compound, symmetry, system, functional, remark, result, experimental value
Sc2MgGeO6, P-3m1, (0001) in-plane biaxial strain of -1.6%, LDA+SOC, -, strain energy 3.674 meV/atom; mean biaxial stress (tension positive) -3.293 GPa, -
Cu4Si, I4/m, +2.25% axial strain along [001] at fixed cross-section, PET-MAD-S 1.6 (machine-learned potential), -, lowest zone-center optical phonon frequency (negative if imaginary) 120.1 cm^-1, -
chalcopyrite CuGaS2, I-42d, -2% uniaxial strain along [110], DFT-PBEsol, -, atomic volume 18.1 Å^3/atom, unstrained CuGaS2 (I-42d): volume = 18.72 Å³/atom (diffraction)
MgZrRu4, F-43m, +3% biaxial strain in the (001) plane, LDA (VWN), -, DOS within ~0.2 eV of E_F 1.141 states/eV per atom, -
titanium nitride bromide, R-3m, cell parameters taken from ZrNBr, rVV10, without LO-TO splitting, highest phonon wavenumber at q = 0 (without LO–TO splitting) 688 cm^-1, -
SrAgPdGe2, I-4m2, -, DFT-PBEsol, without LO-TO splitting, highest phonon wavenumber at q = 0 (without LO–TO splitting) 211 cm^-1, -
rhombohedral bismuth telluride, R-3m, uniaxial [1-100] strain of -3.6%, rVV10, -, strain energy 6.565 meV/atom; tension-positive uniaxial stress -1.600 GPa, -
ZnPdAgMg, F-43m, cell parameters taken from MgRhPdZn, DFT-PBEsol, -, DOS within ~0.2 eV of E_F 0.304 states/eV per atom; average v_F 11.29 10⁵ m/s; Drude plasma energy ħω_p averaged over directions 8.812 eV; directionally averaged resistivity–mean free path product 7.552 10⁻¹⁶ Ω m², -